compound; space group; case; functional; remark; result; experimental value
Cd3ZnF8; Cmmm, orthorhombic; -; SevenNet-l3i5 (machine-learned potential); without LO-TO splitting; highest-frequency Γ mode without LO–TO splitting 443 cm-1; -
8H-SiC; P63mc, hexagonal; -1.5% [0001] uniaxial strain; PET-OMAD-S (machine-learned potential); -; atomic volume 10.2 Å³/atom; unstrained SiC (8-layer polytype, P63mc): volume = 10.34 Å³/atom (diffraction)
In2Ga2SbBi3; Pm, monoclinic; (001) in-plane biaxial strain of -2.4%; GGA-PBEsol; -; "energy relative to the unstrained structure 2.134 meV atom⁻¹; mean in-plane normal stress in the tension-positive convention -0.712 GPa"; -
Cd2SSe; R3m, rhombohedral; (0001) in-plane biaxial strain of -3%; SevenNet-l3i5+D3(BJ) (machine-learned potential); -; lowest q = 0 optical phonon frequency ν_opt (minus sign if imaginary) 25.08 cm-1; -
rock-salt PbSe; Fm-3m; at 1 GPa; LDA (VWN); doubtful: the gap is so narrow that the bands may be inverted; CBM effective mass 0.10 mₑ; PbSe (Fm-3m) at ambient pressure: electron mass = 0.07 m_e (300 K)
TiFe5Co6; P2/m; +2.25% shear strain between [001] and [010]; LDA; -; magnetic moment per atom 1.75 Bohr magnetons per atom; -
CdSnHg2Te4; Pmmm, orthorhombic; -; r²SCAN; -; enthalpy of formation -0.20 eV/atom; -
VCr2O6; Cmmm, orthorhombic; -; PET-OMat-S (machine-learned potential); -; atomic volume 10.2 Å³/atom; -
ZnTlScO4; R3m, rhombohedral; -; PBE0; -; theoretical direct band gap 2.949 eV; -
Ni2AsSb; P-6m2; -; PBE+D2; -; "N(E) within ~0.2 eV of E_F 0.515 states/eV per atom; average electron speed at the Fermi level 5.921 10⁵ m/s"; -
RuNiSi2; P21, monoclinic; -; GGA-PBE; -; lowest q = 0 optical phonon frequency ν_opt (minus sign if imaginary) 132.1 cm-1; -
W3MoO12; I4mm, tetragonal; under an applied pressure of 12 GPa; PET-MAD-S 1.6 (machine-learned potential); -; atomic volume 13.0 Å³/atom; -
Al3PAs2; P3m1, trigonal; (0001) in-plane biaxial strain of +2.4%; r²SCAN; -; theoretical direct band gap 2.261 eV; -
BiCoO2S; Pmm2, orthorhombic; under an applied pressure of 4.5 GPa; HSE06; -; magnetic moment per atom 0.00 Bohr magnetons per atom; -
L10 NiCu; P4/mmm; +4.5% biaxial strain in the (100) plane, other dimensions held; PET-OMAD-S (machine-learned potential); -; "energy relative to the unstrained structure 50.86 meV atom⁻¹; mean in-plane normal stress in the tension-positive convention 15.08 GPa"; -
Ta2NbN3; P-6; -; GGA-PBE; -; bulk modulus K 294 GPa; -
Rb4PF; P-6m2; -; GGA-PBEsol; -; atomic volume 32.3 Å³/atom; -
WMo3S8; P-6m2, hexagonal; -1.5% [11-20] uniaxial strain; PBE+D3(BJ); -; theoretical direct band gap 1.645 eV; -
InGaSeTe; P-3m1; +2% biaxial strain in the (0001) plane, other dimensions held; r2SCAN+rVV10; -; theoretical direct band gap 0.187 eV; -
Mo2ReS5Se; P3m1, trigonal; strained +1.8% in shear between [1-100] and [0001]; PBE+D3(BJ); -; "N(E) within ~0.2 eV of E_F 0.361 states/eV per atom; spin polarization near E_F 23.42 %; maximum local spin moment 0.433 μB; energy relative to the unstrained structure 0.459 meV atom⁻¹; shear stress 0.480 GPa"; -
TlGaSeTe; P-6m2, hexagonal; (0001) in-plane biaxial strain of -3%; PBE+D3(BJ); -; atomic volume 29.1 Å³/atom; -
InGa3O6; R3; +3% biaxial strain in the (0001) plane; LDA; -; strain perpendicular to the (0001) plane -2.460 %; -
orthorhombic La2Ti2O7; Cmc21, orthorhombic; strained +3.6% in shear between [010] and [100]; GGA-PBEsol; -; CBM effective mass 1.44 mₑ; -
beta-Ge3N4; -; -; LDA; -; enthalpy of formation -0.47 eV/atom; Ge3N4 (phase not stated): formation enthalpy = -65.3 kJ/mol (298 K)
InGa7Se4S4; Cm; +2% uniaxial strain along [010]; PBE+D3; -; theoretical E_g 0.76 eV; -
Ni6Si4P; P21/m, monoclinic; -; GGA-PBE; -; magnetic moment per atom 0.00 Bohr magnetons per atom; -
ilmenite TiFeO3; R-3; -; GGA-PBE; -; "N(E) within ~0.2 eV of E_F 0.390 states/eV per atom; spin polarization near E_F -100 %; maximum local spin moment 3.552 μB"; ordered moment = 4 μB (ilmenite, for Fe)
ScCu2; I4/mmm, tetragonal; -; PBEsol+SOC; -; "N(E) within ~0.2 eV of E_F 0.392 states/eV per atom; average electron speed at the Fermi level 4.999 10⁵ m/s"; -
Tl2CdGeTe4; I-42m, tetragonal; -; r²SCAN; -; lowest q = 0 optical phonon frequency ν_opt (minus sign if imaginary) 20.86 cm-1; -
AuCuSn2; P-6m2, hexagonal; -3% [1-100] uniaxial strain; PET-OMat-S (machine-learned potential); -; atomic volume 21.4 Å³/atom; -
Fe5Co3; Im-3m; -3% biaxial strain in the (111) plane; GGA-PBEsol; -; magnetic moment per atom 2.25 Bohr magnetons per atom; -
cubic Ba2BiTaO6; Fm-3m; +3% uniaxial strain along [111]; HSE06@PBE; -; theoretical E_g 3.53 eV; Ba2BiTaO6 (R-3): band gap = 3.2 eV (film, 40 nm, optical absorption)